Computed values

Calculations on RbMn4O8 [P2/m] with r²SCAN yield a theoretical electronic band gap of 0.3 eV.
As measured, SnO2 (P42/mnm) has a band gap of 3.54 eV. With G0W0 with spin-orbit coupling, we obtain for SnO$_2$ [No. 60] a theoretical electronic band gap of 3.6 eV.
Calculations on Be$_3$V$_2$O$_8$ [No. 146] with HSE06 yield a theoretical electronic band gap of 4.8 eV.
With HSE06, we obtain for Cs$_3$SrBiZrTe$_3$ [No. 14] a theoretical electronic band gap of 1.9 eV.
With TASK, we obtain for Al$_2$TiO$_5$ [No. 62] a theoretical electronic band gap of 3.9 eV.
Calculations on ThTeSe$_2$ [No. 11] with HSE06 yield a theoretical electronic band gap of 1.1 eV.
In the lab, ScN (Fm-3m) shows a band gap of 1.2 eV (rock salt, ARPES). With HSE06, we obtain for rock-salt ScN [Fm-3m] a theoretical electronic band gap of 0.9 eV.
Calculations on MgZr4N6 [C2/m] with HSE06 yield a theoretical electronic band gap of 1.6 eV.
Measurements on Li2O2 (P63/mmc) find an optical gap of 3.0 eV (powder, 295 K, UV/Vis diffuse reflectance). With HSE06, we obtain for Li$_2$O$_2$ [No. 174] a theoretical electronic band gap of 4.0 eV.
With r²SCAN, we obtain for Li$_8$CrMn$_2$Si$_6$F$_6$ [No. 139] a theoretical electronic band gap of 0.2 eV.
Calculations on ZnSiO3 [P21] with DD-RSH-CAM with spin-orbit coupling yield a theoretical electronic band gap of 8.2 eV.
In the lab, Be2SiO4 (R-3) shows a band gap of 8.5 eV (single crystal, 300 K, estimate from VUV reflection and luminescence excitation spectra). Calculations on phenakite (Be$_2$SiO$_4$) with DD-r²SCANH yield a theoretical electronic band gap of 10.1 eV.
Calculations on Fe(OH)F [No. 160] with HSE06 yield a theoretical electronic band gap of 3.5 eV.
Calculations on Ca$_3$Ta$_4$Nb$_2$O$_{12}$ [No. 25] with HSE06 yield a theoretical electronic band gap of 2.0 eV.
Calculations on Ho$_4$Sb$_3$ [No. 139] with GGA-PBEsol (remark: 4f levels left out) yield a theoretical electronic band gap of 0.0 eV.
Calculations on Cs2WO4 [C2/m] with DD-RSH-CAM with spin-orbit coupling yield a theoretical electronic band gap of 8.7 eV.